{"formula": "WNbS4", "sg": "#187", "xc": "GFN1-xTB (tight binding)", "volume [Å³ per atom]": 17}
{"formula": "MoRe3", "sg": "#25", "xc": "SCAN", "density of states within about 0.2 eV of the Fermi level [states/eV per atom]": 0.975, "mean Fermi velocity [10⁵ m/s]": 4.289}
{"formula": "Ir2B3C", "sg": "Pmn21", "xc": "PW91", "density of states within about 0.4 eV of the Fermi level [states/eV per atom]": 0.346}
{"formula": "Ag6AlBi", "sg": "Pmm2", "case": "-0.75% uniaxial strain along [010]", "xc": "PBE", "volume [Å³ per atom]": 19}
{"formula": "Ti6Co3Al7", "sg": "#25", "case": "at a pressure of 15 GPa", "xc": "PBE", "volume [Å³ per atom]": 13}
{"formula": "Mo2O3S3", "sg": "#12", "xc": "PBE", "density of states within about 0.2 eV of the Fermi level [states/eV per atom]": 0.340}
{"formula": "InBPAs", "sg": "R3m", "case": "at 7.5 GPa", "xc": "PBE", "density [g/cm³]": 5.769, "mean distance to the nearest neighbour [Å]": 2.126, "shortest distance from B to its first shell of neighbours [Å]": 1.884, "longest distance from B to its first shell of neighbours [Å]": 2.091, "change in volume [%]": -14.88}
{"formula": "Cs2GeCl6", "sg": "#225", "case": "-1.5% (001) biaxial strain", "experiment": "unstrained Cs2GeCl6 (Fm-3m): volume = 29.56 Å³/atom (diffraction)", "xc": "PBE", "volume [Å³ per atom]": 32}
{"formula": "Au4InP", "sg": "#216", "case": "in the unit cell of Au4InAs", "xc": "rSCAN", "computed band gap [eV]": 0.0}
{"formula": "MgCu4O5", "sg": "#166", "xc": "PBE", "density of states within about 0.2 eV of the Fermi level [states/eV per atom]": 0.645, "spin polarisation near the Fermi level [%]": -28.89, "largest spin moment on one atom [μB]": 0.395}
{"formula": "Na3AsS4", "sg": "#217", "xc": "PBEsol", "static dielectric constant": 11}
{"formula": "Mg3ScGaO6", "sg": "#160", "xc": "SevenNet-l3i5 (machine-learned potential)", "lowest optical phonon at the zone centre (negative if imaginary) [cm⁻¹]": 75.59}